First-principles data

Crystal, Symmetry, System, Functional, Remark, Result, observed
BaTi3O6, "P4/mmm, tetragonal", -, PBEsol, doubtful, maximum local spin moment 0.969 μ_B, -
MnO, R-3m, -3% biaxial strain in the (0001) plane, HSE06, "doubtful: differences from other cells or methods may come from unequal k-meshes, smearings or other settings", maximum local spin moment 4.234 μ_B, "unstrained MnO (NaCl type, rhombohedrally distorted, R-3m): ordered moment = 4.7 μB (for Mn)"
Na10EuSn12, "I-43m, cubic", -, PBE+U, -, maximum local spin moment 6.730 μ_B, -
MnHg2S3, "I-4m2, tetragonal", (100) in-plane biaxial strain of +0.5%, PBEsol, -, maximum local spin moment 3.799 μ_B; strain-induced change in total energy 0.295 meV atom⁻¹; avg. in-plane stress (+ = tension) 0.407 GPa, -
Mn6Ni6C, "Fd-3m, cubic", -, PBE, -, maximum local spin moment 3.090 μ_B, -
rhombohedral BiFeO3, -, (0001) in-plane biaxial strain of -2.25%, PBEsol, -, maximum local spin moment 3.639 μ_B, "unstrained BiFeO3 (rhombohedrally distorted perovskite, R3c): ordered moment = 4.11 μB (single crystal, for Fe)"
MnFe2F9, "C2/m, monoclinic", -, PBE+U, -, maximum local spin moment 4.470 μ_B, -
ScFe4Al8, "I4/mmm, tetragonal", -, PBE, -, maximum local spin moment 1.420 μ_B, "ordered moment = 1.23 μB (single crystal, for Fe, 8 K, single-crystal neutron diffraction)"